Calculated properties

Formula, Space group, Case, Theory, Remark, Result, measured
Co3Cu3Al2 intermetallic, R-3m, "(10-10) surface plane, 4.7 Å thick film", PBEsol, -, net magnetic moment μ 0.45 Bohr magnetons per atom, -
cadmium zinc telluride CdZnTe2, R3m, "v_Zn^0 center, pure-element reservoirs, 28-atom supercell", PBE, -, formation energy 2.36 eV, -
lithium gold copper antimonide Li4AuCuSb2, R3m, "(11-20) surface plane, 11.3 Å thick film", r2SCAN, -, E_vac − E_CBM 3.28 eV, -
bcc W, -, -, optB88-vdW, -, volume per atom 16.2 Å3/atom, "volume = 15.85 Å³/atom (298 K, diffraction)"
rhombohedral Sb, R-3m, "neutral C interstitial, 32-atom cell, from the pure elements", PBEsol, doubtful: it includes the strain energy of another functional's geometry, formation energy 3.48 eV, -
Cs2Ga2Br3Cl3, Fmm2, "(110) surface plane, 15.0 Å thick film", PBEsol, -, computed minimum vertical band gap 1.142 eV, -
HfTi2C3, P-3m1, -, revPBE, doubtful: it includes the strain energy of another functional's geometry, formation enthalpy -0.90 eV per atom, -
Mg2GeSiO6, Cc, -, PBEsol, -, formation enthalpy -2.56 eV per atom, -